## rhombohedral Ga$_3$InO$_6$ [R3], Zn incorporated on the Ga sublattice (Zn$_{\mathrm{Ga}}$) (site 2 of 3), x_Zn = 16.7%
PBE+D3(BJ) results
remark: doubtful
total magnetic moment per cell: 0.001 μB
maximum atom-resolved spin moment: 0.000 μB

## (110)-oriented tetragonal Li$_3$Cl$_2$I surface [I4/mmm], thickness t = 5.5 Å
PBEsol results
theoretical E$_g$: 5.11 eV

## (110)-oriented monoclinic TiZrSi$_4$ surface [C2/m], thickness t = 3.5 Å
PBEsol results
average nearest-neighbour interatomic distance: 2.434 Å
z$_{max}$ − z$_{min}$ of the slab's atomic positions: 2.616 Å
separation of the closest pair of atoms: 2.334 Å

## tetragonal VHf$_2$AlO$_8$ [I$\bar{4}$], neutral vacancy on the Hf sublattice (v$_{\mathrm{Hf}}$) (site 1 of 2), cell size N$_{atoms}$ = 24
PBE results
total magnetic moment per cell: 4 μB
maximum atom-resolved spin moment: 0.591 μB

## (110)-oriented tetragonal CuRuWTi surface [P4mm], thickness t = 6.6 Å
r2SCAN results
remark: doubtful: it includes the strain energy of another functional's geometry
surface energy σ: 2.43 J m-2

## MgSn3O4 [Pmm2], sheet, 1 layer
HSE06 results
theoretical E$_g$: 3.52 eV

## ordered inverse spinel TiZn$_2$O$_4$, Bi incorporated on the Ti sublattice (Bi$_{\mathrm{Ti}}$), 1 of 4 replaced
PBEsol results
substitution energy: 7.17 eV

## (11$\bar{2}$0)-oriented rhombohedral AlInO$_3$ surface [R3c], thickness t = 10.4 Å
PBE+D3 results
theoretical E$_g$: 1.72 eV

## orthorhombic NbLa$_3$O$_7$ [Cmcm]
PBE0@PBE results
theoretical E$_g$: 5.49 eV
lab value: NbLa3O7 (phase not stated): band gap 3.9 eV (powder)

## monoclinic Ti$_7$HfSi$_8$ [Pm], neutral vacancy on the Ti sublattice (V$_{\mathrm{Ti}}$) (site 1 of 7), cell size N$_{atoms}$ = 32
PW91 results
mean density of states in a window of roughly ±0.4 eV centred on E$_F$: 0.487 states/eV per atom

## Ta2Nb2SeS3Te4, sheet
PBE+rVV10L results
mean density of states in a window of roughly ±0.4 eV centred on E$_F$: 0.642 states/eV per atom

## monoclinic MgP$_2$TiS$_6$ [C2], freestanding sheet, thickness of 2 layers
r2SCAN results
remark: not the ground state
CBM depth below vacuum: 4.36 eV

## distorted 1T-NbTe$_2$
PBE results
volume per atom: 27.1 A^3/atom
lab value: volume 26.20 Å³/atom (diffraction)

## (11$\bar{2}$0)-oriented rhombohedral MgGaInO$_4$ surface [R3m], thickness t = 5.0 Å
PBE results
remark: doubtful: it includes the strain energy of another functional's geometry
surface energy σ: 1.14 J m-2

## A15 AuZr$_3$, neutral vacancy on the Zr sublattice (V$_{\mathrm{Zr}}$), cell size N$_{atoms}$ = 32
PBEsol results
mean outward relaxation of the nearest neighbours around the defect: -0.042 Å
maximum host-atom displacement: 0.376 Å

## rhombohedral Hf$_5$C$_2$N$_3$ [R$\bar{3}$m]
PBE results
mean density of states in a window of roughly ±0.2 eV centred on E$_F$: 0.231 states/eV per atom

## (100)-oriented tetragonal SnRh$_2$V surface [I4/mmm], thickness t = 4.0 Å
PET-OMat-S (machine-learned potential) results
surface energy σ: 1.59 J m-2

## hexagonal Nb$_3$CN$_2$ [P$\bar{6}$m2]
r2SCAN+D3(BJ) results
mean density of states in a window of roughly ±0.4 eV centred on E$_F$: 0.372 states/eV per atom

## (100)-oriented orthorhombic Al$_3$Ni$_2$Co surface [Cmmm], thickness t = 4.0 Å
PET-OMat-S (machine-learned potential) results
surface energy σ: 1.72 J m-2

## (100)-oriented monoclinic Ge$_3$Si surface [C2/m], film thickness: 6.5 Å, termination: H
HSE06@PBE results
CBM depth below vacuum: 3.21 eV

## orthorhombic TiSi [Cmmm], Zr incorporated on the Ti sublattice (Zr$_{\mathrm{Ti}}$), 1 of 16 replaced
BLYP results
remark: doubtful: it includes the strain energy of another functional's geometry
substitution energy: 0.04 eV

## (100)-oriented orthorhombic GeSi$_3$ surface [Fmm2], film thickness: 9.7 Å, termination: H
PBEsol results
film thickness t between the outermost non-hydrogen atom centers: 7.777 Å
smallest separation between two non-hydrogen atoms: 2.337 Å

## (001)-oriented monoclinic Ti$_2$GeSi$_3$ surface [P2/c], thickness t = 8.6 Å
PBEsol results
average nearest-neighbour interatomic distance: 2.514 Å
z$_{max}$ − z$_{min}$ of the slab's atomic positions: 6.930 Å
separation of the closest pair of atoms: 2.451 Å

## MgO
PBEsol+D3(BJ) results
theoretical E$_g$: 4.34 eV
lab value: band gap 7.8 eV